Simulation summary

## HgAg3 (No. 221)
r²SCAN+rVV10 results
V/N: 18.1 Å³ per atom

## MgHgSe2 (P4/mmm), at 1.5 GPa
LAK results
V/N: 23.0 Å³ per atom

## γ-Ca2SiO4 (Pnma), +1.2% biaxial strain in the (010) plane
PET-MAD-S 1.6 (machine-learned potential) results
V/N: 13.9 Å³ per atom
experiment: unstrained Ca2SiO4 (Pnma): volume = 13.81 Å³/atom (diffraction)

## CSi3O8 (Fmm2)
MACE-MPA-0 (machine-learned potential) results
V/N: 15.7 Å³ per atom

## spinel MnCr2O4
GGA-PBEsol results
V/N: 10.4 Å³ per atom
experiment: volume = 10.72 Å³/atom (diffraction)

## SbB7N8 (No. 38)
rev-vdW-DF2 results
V/N: 10.1 Å³ per atom

## CdCl2-type NiCl2 (No. 166), under an applied pressure of 1.5 GPa
PBE+D3(BJ) results
V/N: 18.6 Å³ per atom
experiment: NiCl2 (R-3m) at ambient pressure: volume = 20.31 Å³/atom (diffraction)

## Ga (No. 220), +3% [110] uniaxial strain
PET-OMat-S (machine-learned potential) results
V/N: 19.0 Å³ per atom
experiment: unstrained Ga (Cmcm): volume = 18.68 Å³/atom (257 K, diffraction)

## CuCoP (No. 189)
GGA-PBE results
V/N: 11.5 Å³ per atom

## hexagonal HfB2
optB88-vdW results
V/N: 9.9 Å³ per atom
experiment: volume = 9.90 Å³/atom (diffraction)

## Ca2CdZnS4 (No. 123)
GGA-PBE results
V/N: 21.3 Å³ per atom

## Ti2GeSi3 (No. 13), ε_biax = +3% in the (001) plane
PET-OMAD-S (machine-learned potential) results
V/N: 14.9 Å³ per atom